Calculated properties

## Zr5TaZn4 (space group P4/mmm)
MACE-MPA-0 (machine-learned potential) results
average volume per atom: 19 Å3/atom

## CoRh2Se4 (space group Fd-3m)
r²SCAN results
N(E) within ~0.4 eV of E_F: 0.624 states/eV per atom

## SmMnSi (space group P4/nmm)
PBEsol results
a-axis lattice constant: 3.913 Å
c-axis length: 7.208 Å
theoretical density: 7.023 g/cc
mean nearest-neighbor separation: 2.578 Å
minimum distance between any two atoms: 2.370 Å
observed: a = 4.045 Å (powder diffraction)

## Sr2Pt3Zn4In (space group C222), nickel atom occupying a zinc lattice site (site 1 of 3), 1 in 12
BEEF-vdW results
N(E) within ~0.4 eV of E_F: 0.462 states/eV per atom

## BaPdAs (space group P-6m2), (11-20) slab, 10.8 Å film
PBEsol+DMFT results
largest long-lived d-shell local moment in the paramagnetic state: 0.031 μ_B
largest instantaneous d-electron local moment: 0.665 μ_B
quasiparticle mass enhancement factor m*/m_b: 1.007

## inverse Heusler Mn2CoGa, rhodium atom occupying a cobalt lattice site, 1 in 8
N12 results
remark: doubtful
N(E) within ~0.4 eV of E_F: 0.589 states/eV per atom
spin polarization near the Fermi level: 59.67 %
net spin magnetisation per cell: 16.21 μ_B
max. atomic spin moment m_s: 2.483 μ_B

## MgZr2In5 (space group Pbam), cadmium atom occupying an indium lattice site (site 2 of 3), 1 in 20
r²SCAN results
energy of substitution: -0.1 eV

## BaCaZnAs2 (space group Cmc21), (110) slab, 12.5 Å film
HSE06 results
calculated bandgap energy: 1.4 eV

## PrTlMo2O8 (space group P4/nnc), tungsten atom occupying a molybdenum lattice site, 1 in 4
HSE06 results
remark: doubtful
calculated largest spacing between adjacent energy levels near the Fermi level: 3.909 eV
calculated electronic gap between occupied and empty levels: 3.909 eV

## Ag2CrO2, (10-10) film, about 10 Å thick, with Au for the outermost Ag
HSE06 results
N(E) within ~0.2 eV of E_F: 0.128 states/eV per atom
spin polarization near the Fermi level: 37.96 %
max. atomic spin moment m_s: 2.558 μ_B

## In3GaAl2N6 (space group C2), (100) slab, 14.9 Å film
HSEsol results
calculated bandgap energy: 1.9 eV

## Sc10SbAs7Se2 (space group Pm)
r²SCAN results
formation enthalpy: -1.6 eV per atom

## CuAs7PS7Br (space group P21/c), tellurium atom occupying a bromine lattice site, 1 in 4
HSE06+D3(BJ) results
calculated largest spacing between adjacent energy levels near the Fermi level: 1.669 eV
calculated electronic gap between occupied and empty levels: 0.000 eV

## SrHf2N3 (space group C2/m), phosphorus atom occupying a nitrogen lattice site (4-fold site), 1 in 15
r²SCAN results
remark: doubtful
energy of substitution: 2.7 eV

## V3CoNi2Si3 (space group P3m1), (11-20) slab, 5.6 Å film
HSE06 results
calculated bandgap energy: 0.0 eV

## VPt2S6 (space group P-3m1), chromium atom occupying a vanadium lattice site, 1 in 4
HSE06 results
remark: doubtful: it includes the strain energy of another functional's geometry
energy of substitution: 0.8 eV

## MgHgZnTe3 (space group Cm), (010) slab, 6.7 Å film
PBEsol+D3 results
electron affinity (EA): 3.7 eV

## Ta3Mo4 (space group R-3m), (10-11) slab, 11.4 Å film
N12 results
N(E) within ~0.2 eV of E_F: 0.780 states/eV per atom

## Hf2TiZrO8 (space group I-4)
PBEsol+U results
average volume per atom: 11 Å3/atom

## HfRhAs (space group P-62m), (10-10) slab, 5.7 Å film
PBEsol results
work function φ: 3.9 eV

## ZrCo4Pd (space group F-43m), neutral Pd vacancy, 24-atom cell
PBEsol+DMFT results
largest long-lived d-shell local moment in the paramagnetic state: 0.708 μ_B
largest instantaneous d-electron local moment: 1.568 μ_B

## MoRu2Si (space group P4/mmm), (110) surface, 8.1 Å film
r²SCAN results
mean nearest-neighbor separation: 2.487 Å
slab thickness between the outermost nuclei: 6.382 Å
minimum distance between any two atoms: 2.401 Å

## Ga5N4As (space group R3m), phosphorus atom occupying a nitrogen lattice site (site 2 of 4), 1 in 16
LDA results
N(E) within ~0.4 eV of E_F: 0.092 states/eV per atom

## Ba3Mg2 (space group P4/mmm), (101) slab, 16.8 Å film
r²SCAN results
specific surface energy: 0.5 J m-2

## MoPd3 (space group R-3m), (11-20) slab, 6.9 Å film
PBEsol results
N(E) within ~0.2 eV of E_F: 1.139 states/eV per atom

## UOS (space group P4/nmm)
OFR2 results
remark: doubtful: it includes the strain energy of another functional's geometry
formation enthalpy: -2.6 eV per atom

## Na5InO4 (space group Pmmn), (010) slab, 15.2 Å film
HSE06 results
calculated direct band gap: 2.725 eV

## PdAgZnIn (space group F-43m), (110) slab, 9.0 Å film
r²SCAN results
specific surface energy: 0.8 J m-2

## SbBO3, Ti substituting for Sb in a sheet, 1 in 6
SevenNet-l3i5 (machine-learned potential) results
energy of substitution: -3.5 eV

## BaPdSi (space group P213), (001) slab, 13.3 Å film
r²SCAN results
mean nearest-neighbor separation: 2.616 Å
slab thickness between the outermost nuclei: 11.95 Å
minimum distance between any two atoms: 2.320 Å

## Ru3Rh3Co2 (space group R-3m)
PBEsol results
N(E) within ~0.2 eV of E_F: 1.294 states/eV per atom
spin polarization near the Fermi level: -6.76 %
arithmetic mean of the Voigt and Reuss shear moduli: 164.6 GPa
Young's modulus (Voigt–Reuss–Hill average): 414.1 GPa
elastic stiffness c11: 550.3 GPa
elastic stiffness c12: 181.2 GPa

## Y6BiP2Te3 (space group P-1), Zr substituting for Y (next to 1 Bi, 2 P and 3 Te), 1 in 18
PBEsol results
N(E) within ~0.4 eV of E_F: 0.335 states/eV per atom